First-principles data

r²SCAN run on YSbTe4 [P-6m2], at 1.5 GPa finished: density of states within about 0.2 eV of the Fermi level = 0.545 states/eV per atom
GGA-PBEsol run on Pd2GeSi [Pmc21], +3% biaxial strain in the (001) plane, other dimensions held finished: density of states within about 0.2 eV of the Fermi level = 0.281 states/eV per atom, energy relative to the unstrained cell = 26.80 meV/atom, mean in-plane stress, positive in tension = 8.763 GPa
MACE-MPA-0 (machine-learned potential) run on YCaPS [P4/mmm], -2.4% biaxial strain in the (100) plane, other dimensions held finished: energy relative to the unstrained cell = 14.05 meV/atom, mean in-plane stress, positive in tension = -4.317 GPa
MACE-MPA-0 (machine-learned potential) run on MoVN2 [P63/mmc], +0.8% biaxial strain in the (0001) plane finished: energy relative to the unstrained cell = 2.472 meV/atom, mean in-plane stress, positive in tension = 5.147 GPa
r²SCAN run on Mn3W2Si [P63/mmc], spins alternating (0001) planes finished: density of states within about 0.4 eV of the Fermi level = 0.663 states/eV per atom, largest spin moment on one atom = 1.894 μB
GGA-PBEsol run on HfSe2 (hafnium(IV) selenide), atomically thin sheet, -0.5% biaxial strain in its plane finished: ionization energy = 6.33 eV
GGA-PBEsol run on Sn2CdCaLi4 [R-3m] finished: energy of formation = -0.44 eV/atom
GGA-PBEsol run on W2TiTa [Pmmm] finished: lowest optical phonon at the zone centre (negative if imaginary) = 128.0 cm⁻¹
PBEsol+U run on AlIrBi2O6 [P4/mmm] finished: density of states within about 0.2 eV of the Fermi level = 0.267 states/eV per atom
GGA-PBE run on AlTaO4 (aluminum orthotantalate) [P-4m2] finished: volume = 10.1 Å³/atom; vs expt.: AlTaO4 (C2/m): volume 11.73 Å³/atom (diffraction)
r2SCAN+D3(BJ) run on Al2Zr5C3 [R-3m], +0.8% biaxial strain in the (11-20) plane finished: density of states within about 0.2 eV of the Fermi level = 0.268 states/eV per atom
GGA-PBE run on SnPbS2, atomically thin sheet, -0.75% biaxial strain in its plane finished: mean electron mass = 0.19 m_e
GGA-PBE run on Ge2SeTe [R-3m] finished: volume = 24.7 Å³/atom
r²SCAN run on NiLa4NaO8 [Cmmm] finished: largest spin moment on one atom = 0.830 μB
GGA-PBEsol run on PbCa3 [Pm-3m], +1.6% uniaxial strain along [001], other dimensions held finished: calculated band gap = 0.00 eV
RPBE run on GeSnO3 [Amm2] finished: hole mass (harmonic mean over directions) = 1.819 m_e
LDA run on Ga2Ge2Se2S3 [P3m1] finished: density of states at the Fermi level = 0.166 states/eV per atom
LDA run on Cs2O, sheet finished: electron affinity = 1.35 eV
WC run on Mg6AuPd [P4/mmm] finished: calculated band gap = 0.00 eV
optB88-vdW run on MoSTe [R3m], -2.4% biaxial strain in the (0001) plane, other dimensions held finished: energy relative to the unstrained cell = 17.24 meV/atom, mean in-plane stress, positive in tension = -5.528 GPa
EAM (force field) run on Pt5Pd3 [I4/mmm] finished: shear modulus (Hill average) = 64.81 GPa, Young's modulus (Hill average) = 180.4 GPa, elastic constant C11 = 375.9 GPa, elastic constant C12 = 210.1 GPa, elastic constant C13 = 249.5 GPa, elastic constant C33 = 335.7 GPa
LDA run on WSSe [Cm], +0.8% biaxial strain in the (100) plane finished: hole mass (harmonic mean over directions) = 0.690 m_e
r2SCAN+rVV10 run on NbZrSi2O8 [I-4] (remark: doubtful: it includes the strain energy of another functional's geometry) finished: energy of formation = -3.13 eV/atom
GW (G0W0 from PBE) run on tetragonal PbTiO3 [P4mm] finished: calculated band gap = 3.48 eV
GGA-PBEsol run on Al2GaSb3 [I-4m2], -0.5% uniaxial strain along [001] (remark: without LO-TO splitting) finished: top optical phonon = 334 cm-1
GGA-PBEsol run on La2Cl3Br3 [P-6] finished: lowest optical phonon at the zone centre (negative if imaginary) = 77.26 cm⁻¹
PET-OMAD-S (machine-learned potential) run on BiSc3N4 [C2/m] finished: lowest optical phonon at the zone centre (negative if imaginary) = 87.63 cm⁻¹
r2SCAN+D3(BJ) run on LiInS2 [P3m1] (remark: without LO-TO splitting) finished: top optical phonon = 425 cm-1; vs expt.: LiInS2 (Pna21): highest zone-centre phonon 400 cm⁻¹ (at room temperature, by infrared reflectivity, on a single crystal)
PET-OMat-S (machine-learned potential) run on Zn3MgO4 [P3m1], +1.2% biaxial strain in the (11-20) plane (remark: without LO-TO splitting) finished: top optical phonon = 567 cm-1
PBE0@PBE run on K2PtSeS [Pmmm], -1.6% biaxial strain in the (001) plane finished: calculated smallest direct gap = 3.424 eV
GGA-PBE run on ReSTe [P-6m2] finished: net moment = 0.07 μB/atom
LDA run on Mo3C2Si [P63/mmc] finished: volume = 11.7 Å³/atom